First-principles data

## Fe-Ir-Zn compound FeIr<sub>2</sub>Zn (P4/mmm), +1% biaxial strain in the (001) plane
DFT (PBEsol) results
volume: 13 Å^3/atom

## Al4 Ba1 Se4 Sr1 Te4 (C222)
HSE06 hybrid DFT results
calculated minimum vertical band gap: 3.384 eV

## Pd-Cd compound Pd<sub>2</sub>Cd (P6<sub>3</sub>/mmc)
HSE06 hybrid DFT results
mean density of states in a window of roughly ±0.2 eV centred on E<sub>F</sub>: 0.200 states/eV per atom

## C1 Cd1 F1 K1 O3 (P-6m2), at 6 GPa
r2SCAN meta-GGA results
volume: 13 Å^3/atom
measured: C1 Cd1 F1 K1 O3 (P-6m2) at ambient pressure: volume = 14.44 Å³/atom (293 K, diffraction)

## Zr-Pb compound Zr<sub>2</sub>Pb (I4/mcm)
WC results
mean density of states in a window of roughly ±0.2 eV centred on E<sub>F</sub>: 0.556 states/eV per atom

## ZnAl<sub>2</sub>SnN<sub>4</sub> (zinc aluminum tin nitride) (Pm), +2% biaxial strain in the (001) plane
PET-MAD-S 1.6 (machine-learned potential) results
strain-induced change in total energy: 10.31 meV per atom
average in-plane stress (σ<sub>xx</sub> + σ<sub>yy</sub>)/2 (tensile > 0): 6.815 GPa

## Ag<sub>2</sub>SnSe<sub>3</sub> (silver tin selenide) (Cmc2<sub>1</sub>), -1.5% biaxial strain in the (001) plane
HSE06 hybrid DFT results
calculated minimum vertical band gap: 0.689 eV

## As1 Ga4 N1 P2 (Pmm2)
r2SCAN0 results
volume: 18 Å^3/atom

## MgSnAs<sub>2</sub> (magnesium tin arsenide) (Cm)
PET-MAD-S 1.6 (machine-learned potential) results
formation enthalpy: -0.4 eV atom⁻¹

## La-Pt-In-Ga compound LaPtIn<sub>4</sub>Ga<sub>2</sub> (P4/mmm), +1.5% biaxial strain in the (001) plane
r2SCAN meta-GGA results
volume: 23 Å^3/atom

## Be<sub>3</sub>CdS<sub>4</sub> (beryllium cadmium sulfide) (P-43m)
HSE06 hybrid DFT results
calculated minimum vertical band gap: 4.166 eV

## Ag2 Se2 Si1 Te2 Zn1 (C2)
DFT (PBEsol) results
volume: 26 Å^3/atom

## Mg-Zn-In compound MgZnIn<sub>2</sub> (R-3m)
DFT (PBEsol) results
remark: doubtful: the k-mesh, or the interpolation on it, may be too coarse
mean density of states in a window of roughly ±0.2 eV centred on E<sub>F</sub>: 0.325 states/eV per atom

## Al3 As4 In2 P1 (Imm2), +1% biaxial strain in the (001) plane
HSE06 hybrid DFT results
calculated band-gap energy: 1.9 eV

## Ir2CoAl3 (P4/mmm)
PBEsol+DMFT results
largest paramagnetic-state d-shell local moment at long times: 0.246 Bohr magnetons
largest instantaneous d-shell magnetic moment: 1.354 Bohr magnetons
quasiparticle mass enhancement 1/Z: 1.439

## CaZrN<sub>2</sub> (calcium zirconium nitride) (R-3m)
HSE06 hybrid DFT results
calculated band-gap energy: 1.4 eV

## NaSb (P21/c)
revTPSS results
m<sub>h</sub>* (harmonic average over directions): 0.700 m_e

## PdSe<sub>5</sub> (palladium selenide) (C2/m)
r2SCAN meta-GGA results
remark: doubtful: it relaxed to a cell whose proportions differ from the given one's by over 8%
formation enthalpy: -0.1 eV atom⁻¹

## Zr-Pt-Au compound Zr<sub>5</sub>Pt<sub>4</sub>Au (P4/mmm)
DFT (PBEsol) results
volume: 18 Å^3/atom

## PbNiC2O6 (R-3m), at 7.5 GPa
HSE06 hybrid DFT results
magnetization M: 0.2 μB per atom

## In1 Sb1 Te3 (P3m1)
DFT-LDA results
remark: doubtful: it includes the strain energy of another functional's geometry
formation enthalpy: -0.2 eV atom⁻¹

## InAl<sub>2</sub>As<sub>3</sub> (indium aluminum arsenide) (Imm2), +1% uniaxial strain along [001]
GFN1-xTB (tight binding) results
volume: 23 Å^3/atom

## Sr-Au-Ga compound SrAuGa<sub>6</sub> (P4/mmm)
HSE06 hybrid DFT results
remark: doubtful: it includes the strain energy of another functional's geometry
formation enthalpy: -0.4 eV atom⁻¹

## Sr<sub>2</sub>CdH<sub>6</sub> (strontium cadmium hydride) (P-3m1)
r2SCAN meta-GGA results
elastic stiffness coefficient c<sub>13</sub>: 27.60 GPa
elastic stiffness coefficient c<sub>33</sub>: 91.26 GPa
elastic stiffness coefficient c<sub>44</sub>: 39.11 GPa
ν<sub>VRH</sub>: 0.218
polycrystalline longitudinal sound velocity: 4.675 km/s
isotropic aggregate V<sub>S</sub>: 2.808 km/s